First-principles data

compound, space group, system, experiment, functional, remark, result
trigonal ZnS, P3m1, -, "ZnS (8-layer polytype, P63mc): volume 19.71 Å³/atom (diffraction)", Stillinger-Weber (force field), -, atomic volume 19.8 A^3/atom
open-framework Si (Si24), -, under uniaxial strain of +1.6% in the [010] direction, -, DFT-PBEsol, -, wavenumber of the lowest-lying optical phonon at the Brillouin zone centre (negative if imaginary) 55.60 1/cm
monoclinic AlGa4BN2As4, Cm, -, -, HSEsol, -, atomic volume 16.8 A^3/atom
trigonal Sn5Ge4Pb3, P3m1, -, -, DFT-PBEsol, -, bulk modulus K 43 GPa
tetragonal AgPdY2, P4/mmm, "(110) biaxial strain, ε = -1%", -, optB88-vdW, doubtful, density of states N(E) averaged over approximately EF ± 0.2 eV 0.800 states/eV per atom; Fermi-surface average of vF 4.574 10⁵ m/s
CsRbMg2P2, P4mm, -, -, PET-OMAD-S (machine-learned potential), -, C44 12.09 GPa; Poisson's ratio (Voigt–Reuss–Hill average) 0.214; aggregate compressional wave velocity VP 3.741 km s⁻¹; polycrystalline transverse sound velocity 2.257 km s⁻¹; Debye characteristic temperature from elastic data 247.2 K
tetragonal Al4Cu3Ru, P4/mmm, -, -, DFT-HSE06, -, ΔEf -0.42 eV per atom
tetragonal ordered Mg0.5Zn0.5SiSb2, I-4, -, -, DFT-PBEsol, -, bulk modulus K 51 GPa
trigonal GaIn5P6, P3m1, -, -, PET-MAD-S 1.6 (machine-learned potential), -, bulk modulus K 67 GPa
La3SnO2, Fmmm, -, -, DFT-HSE06, -, atomic volume 23.5 A^3/atom
tetragonal ordered Rb0.5Na0.5ZnP, P4mm, -, -, DFT-HSE06, -, theoretical direct band gap 1.289 eV
δ′-Ti2N, I41/amd, -3% biaxial strain in the (100) plane, -, AM05, -, density of states N(E) averaged over approximately EF ± 0.2 eV 0.453 states/eV per atom; strain energy per atom 29.41 meV per atom; mean biaxial stress (tension positive) -12.91 GPa
tetragonal ordered Li3Sb0.5As0.5, P4/mmm, -, -, DFT-r2SCAN, -, theoretical Eg 1.33 eV
hexagonal AgLaO2, P6_3/mmc, -, -, PBEsol+U, -, atomic volume 19.2 A^3/atom
tetragonal AlNi2Pd, P4/mmm, under uniaxial strain of -1% in the [001] direction, -, DFT-r2SCAN, without LO-TO splitting, highest optical phonon frequency at Γ 306 1/cm
rhombohedral BiSnInAu3, R3, +5.4% [11-20]/[1-100] shear strain, -, PET-OMAD-S (machine-learned potential), without LO-TO splitting, highest optical phonon frequency at Γ 153 1/cm